Compound & Symmetry & System & lab value & Theory & Remark & Result \\
\hline
LiHSe & Cc & +1.6% [001] uniaxial strain & - & DFT-HSE06 & - & a-axis length 5.843 angstrom; lattice parameter b 5.846 angstrom; unit-cell parameter c 6.499 angstrom; mass density 2.605 g/cc; mean nearest-neighbour (NN) spacing 1.851 angstrom; smallest first-neighbour distance of hydrogen 1.468 angstrom \\
SeO$_2$ & Aea2 & - & - & DFT (LDA) & - & min. optical phonon freq. at Γ (imag. as negative) -47.89 1/cm \\
SBr & Aea2 & at 4 GPa & SBr (Aea2): a = 13.49, b = 6.788, c = 5.245 Å (diffraction, on the paper's own axes) & HSE06+D3 & - & a-axis length 13.29 angstrom; lattice parameter b 6.078 angstrom; unit-cell parameter c 4.765 angstrom; mass density 3.864 g/cc; mean nearest-neighbour (NN) spacing 2.079 angstrom; smallest first-neighbour distance of bromine 2.231 angstrom \\
BiSbOS$_2$ & Ima2 & - & - & DFT-PBEsol & without LO-TO splitting & highest-frequency Γ mode without LO–TO splitting 438 1/cm \\
In$_3$Te$_4$ & R-3m & under biaxial strain of -1% in the (0001) plane & - & r2SCAN+D3(BJ) & - & min. optical phonon freq. at Γ (imag. as negative) 21.35 1/cm \\
Lu$_2$Si$_2$O$_7$ & Fd-3m & - & - & optB88-vdW & - & hole effective mass (harmonic mean over directions) 1.349 m_e \\
HfAuCd$_2$ & F-43m & - & - & vdW-DF3-opt2 & without LO-TO splitting & highest-frequency Γ mode without LO–TO splitting 140 1/cm \\
HfTaIn$_4$ & P4/mmm & - & - & DFT-r2SCAN & - & D(E) averaged from about 0.4 eV below to about 0.4 eV above E$_F$ 0.450 states/eV per atom; highest Gamma-point phonon wavenumber of the calculated cell 171.0 1/cm; mixing energy relative to HfIn$_2$ and TaIn$_2$ in the P4/mmm structure -5.206 meV per atom \\